Calculated properties

At the PET-MAD-S 1.6 (machine-learned potential) level, K₂TiF₆ (P3̄m1) shows a ΔH_f of -3.57 eV atom⁻¹.

In experiments on TiO2 (rutile, P42/mnm), the mean surface energy is 2.2 J/m² (calorimetry). According to PBE, the (110) face of rutile (TiO₂) (9.7-Å-thick slab) (remark: doubtful: it includes the strain energy of another functional's geometry) has a surface energy of 0.69 J/m².

According to PBEsol, a neutral missing nitrogen atom (next to 4 In and 2 Y) in YIn₃N₄ (Pm3̄m) (calculated in a cell of 32 atoms) has a density of states within about 0.4 eV of the Fermi energy of 0.142 states/eV per atom.

According to PBEsol, phosphorus substituting for nitrogen in KCNS (Pbcm) (1/8 substitution) has a ΔE_sub of 1.83 eV.

According to AM05, arsenic substituting for sulfur in a sheet of GaS (+1.2% in-plane biaxial strain, 25% As doping) (remark: doubtful) has a WF of 5.42 eV.

At the PBE level, La₂YLuO₆ (P3m1) shows a unit cell dimension a of 3.798 Å, a c-axis length of 12.06 Å, a calculated density of 7.029 g cm⁻³, a mean nearest-neighbor separation of 2.316 Å and a shortest interatomic distance of 2.180 Å.

At the PBE+D3(BJ) level, the neutral hydrogen interstitial in β-SiC (C-rich case, periodic cell with 32 atoms) (remark: doubtful: it includes the strain energy of another functional's geometry) shows a formation energy of 2.53 eV.

At the PBEsol level, a thin (110)-oriented layer of SnSeS (~8 Å slab cut parallel to {100} of the cubic parent structure, with Te occupying the outermost S sites) shows an ionization potential of 5.39 eV.

According to PBEsol, an YAlO₃(112̄0) slab (R3̄c) (5.3-Å-thick slab) has an EA of 2.34 eV.

At the vdW-DF-cx level, a KCaCO₃F(112̄0) slab (P6̄m2) (5.2-Å-thick slab) shows an ionization potential of 5.64 eV.

At the SevenNet-0 (machine-learned potential) level, Pd substituting for Co in CoCuSi2 (Pmc21) (1 in 8) (remark: doubtful: it relaxed to a cell whose proportions differ from the given one's by over 8%) shows a ΔE_sub of 0.35 eV.

According to PBEsol, a Cu₃Sn(0001) slab (P6₃/mmc) (6.4-Å-thick slab) has a WF of 4.64 eV.

According to PBEsol, Fe₂CoPd (P4/mmm) has a unit cell dimension a of 2.693 Å, a c-axis length of 6.673 Å, a calculated density of 9.502 g cm⁻³, a mean nearest-neighbor separation of 2.478 Å and a shortest interatomic distance of 2.421 Å.

According to vdW-DF-C09, Ag substituting for Ti (site 3 of 3) in Ti3Ta3Al2C4 (P3m1) (16.7% Ag) has a density of states within about 0.4 eV of the Fermi energy of 0.343 states/eV per atom.

At the MACE-MPA-0 (machine-learned potential) level, magnesium substituting for indium in AgInTe₂ (R3̄m) (1/7 substitution) shows a ΔE_sub of -0.65 eV.

At the PBEsol level, S substituting for As (next to 4 Al) in InGaAl4As6 (P2) (1 in 12) (remark: doubtful) shows a net spin magnetic moment per cell of 0.167 Bohr magnetons and a largest local spin magnetic moment μ_spin of 0.007 Bohr magnetons.

According to PBE+D3, a two-dimensional crystal of Sn₄SSe₇ (Pm) (1 ML) (remark: doubtful) has an ionization potential of 6.05 eV.

According to PBEsol, YCo₂Ge₂ (I4/mmm) has a density of states within about 0.2 eV of the Fermi energy of 0.629 states/eV per atom.

According to PBE+D3(BJ), indium substituting for tin (site 1 of 6) in AuCuSn₂ (P3m1) (16.7% In substitution) has a density of states within about 0.4 eV of the Fermi energy of 0.345 states/eV per atom.

According to mBJ, nitrogen substituting for oxygen (site 4 of 4) in GeC₃O₈ (C2) (12.5% N substitution) has a theoretical E_gap (HOMO-LUMO) of 4.168 eV.

Experimentally, Ga2AlN3 (alloy, P63mc) has a band gap of 4.09 eV (film, photoluminescence peak). At the PBEsol level, a neutral gallium-on-aluminum antisite defect in Ga₂AlN₃ (Cmc2₁) (calculated in a cell of 24 atoms) shows a theoretical largest eigenvalue gap in the neighborhood of the Fermi level of 2.478 eV and a theoretical E_gap (HOMO-LUMO) of 2.478 eV.

According to WC, FeNiB2 (Amm2) has a net magnetization of 0.29 μB/atom.

At the PBE+D3 level, a neutral missing selenium atom (next to 2 Bi and 4 Sb) in a sheet of BiSb₃Se₂Te₄ (calculated in a cell of 20 atoms) shows an EA of 4.08 eV.

At the SevenNet-0 (machine-learned potential) level, BaFe₂PAs (I4mm) shows an elastic stiffness c44 of 25.38 GPa, a Poisson's ratio (Voigt–Reuss–Hill average) of 0.290, a longitudinal wave speed c_L in a polycrystal of 4.169 km s⁻¹, an isotropic aggregate V_S of 2.266 km s⁻¹ and a Θ_D (elastic) of 281.7 K.